Computed values

Within DFT-PBEsol, a (110) slab of CoFe4Pt5 in #123 (film 5.7 angstroms in thickness) is found to have a calculated band gap of 0.00 eV.
Within DFT-HSE06, ordered Cd0.75Zn0.125Hg0.125Se in #1 is found to have a calculated band gap of 1.38 eV.
Within rVV10, ordered Sn0.5Ge0.5S in #26 is found to have a calculated band gap of 1.03 eV.
Within DFT-PBEsol, a (100) slab of ordered Ge0.5Si0.5O2 in #65 (film 15.2 angstroms in thickness) is found to have a calculated band gap of 2.76 eV.
A sheet of NbWTe3S was studied in PW91, where its calculated band gap equals 0.00 eV.
Within HSE06@PBE, SnPbGe2Se2S2 in Pm is found to have a calculated band gap of 1.32 eV.
Within DFT-HSE06, O3SrTi in #160 is found to have a calculated band gap of 3.43 eV. Experimentally, O3SrTi (Pm-3m) has a band gap of 3.2 eV (298 K).
Within DFT-PBEsol, a 2D sheet of PbSb2Te4 is found to have a calculated band gap of 0.75 eV.
A (11-20) slab of ordered Hg0.5Zn0.5S0.5Se0.5 in #156 (film 8.1 angstroms in thickness) was studied in RPBE, where its calculated band gap equals 1.70 eV.
Within PBE0@PBE, ordered In0.5Al1.5O3 in #8 is found to have a calculated band gap of 5.55 eV.
CuOTeV in #129 was studied in DFT-PBEsol, where its calculated band gap equals 0.00 eV.
Within DFT-PBE, ordered Ba0.5Sr0.5ZrO3 in #31 is found to have a calculated band gap of 3.50 eV.
hexagonal close-packed Zn was studied in revPBE, where its calculated band gap equals 0.00 eV. When it is measured, the band gap is 0 eV (a metal, no gap).
Within DFT-PBE, a (100)-oriented film of Ag2Y3 (thickness ≈ 8 Å) is found to have a calculated band gap of 0.00 eV.
Within DFT-r2SCAN, the (110) surface of Sc4InN5 in I4/mmm (6.8 Å film) is found to have a calculated band gap of 1.38 eV.
Within DFT-HSE06, SrZrO3 in P4/mbm is found to have a calculated band gap of 4.89 eV.
Within DFT-PBEsol, a (10-10) slab of MgO6Zn5 in #157 (film 14.6 angstroms in thickness) is found to have a calculated band gap of 1.39 eV.
Within PBEsol+D3, Hg2Zn3S4Se in R3m is found to have a calculated band gap of 0.43 eV.
F6O4PbZr3 in #225 was studied in DFT-PBE, where its calculated band gap equals 2.80 eV.
A (11-20) slab of Cd3SeTe2 in #156 (film 9.2 angstroms in thickness) was studied in PBE0@PBE, where its calculated band gap equals 2.65 eV.
A sheet of BiSbTe3 in R3m (3 layers) was studied in DFT-HSE06, where its calculated band gap equals 0.57 eV.
A 2D sheet of ordered W0.5Mo0.5S1.5Te0.5 in #6 (2-layer) was studied in PBE0@PBE, where its calculated band gap equals 1.82 eV.
The (010) surface of TiVO4 in Cmmm (6.6 Å film) was studied in DFT-r2SCAN, where its calculated band gap equals 0.39 eV.
AsGa6P3Sb2 in #5 was studied in HSE06@PBE, where its calculated band gap equals 1.05 eV.
Within DFT-PBEsol, proustite (Ag3AsS3) is found to have a calculated band gap of 0.82 eV. Experimentally, it has a band gap of 2.0 eV (approximate).
NaLi3V4O12 in C2 was studied in WC, where its calculated band gap equals 3.01 eV.
A sheet of MgPb3I8 in P2/m (2 layers) was studied in revPBE+D3(BJ), where its calculated band gap equals 2.66 eV.
Within DFT-r2SCAN, Cs3O8Ta in #121 is found to have a calculated band gap of 3.90 eV.
Within PW91, ordered ZnSn0.5Si0.25Ge0.25N2 in #1 is found to have a calculated band gap of 1.29 eV.
Within DFT-HSE06, GaIn2N6Sc3 in #12 is found to have a calculated band gap of 1.35 eV.
A 2D sheet of Bi2GeTe4 in #166 (2-layer) was studied in PBE+rVV10L, where its calculated band gap equals 0.60 eV. In the lab, bulk Bi2GeTe4 (R-3m) shows a band gap of 0.23 eV.
Within HSE06@PBE, monoclinic InSe in C2/m is found to have a calculated band gap of 1.62 eV. When InSe (phase not stated) is measured, the band gap is 1.2 eV (direct, bulk).